| crystal | symmetry | case | theory | volume [Å³/atom] | experiment |
|---|---|---|---|---|---|
| hexagonal CrSi2 | - | ε_[0001] = +3%, uniaxial | PBEsol | 11.8 | unstrained CrSi2 (P6422): volume 12.02 Å³/atom (diffraction) |
| orthorhombic tridymite (SiO2) | C2221 | ε_[100] = +0.75%, uniaxial | PET-MAD-S 1.6 (machine-learned potential) | 15.0 | unstrained SiO2 (C2221): volume 15.08 Å³/atom (diffraction) |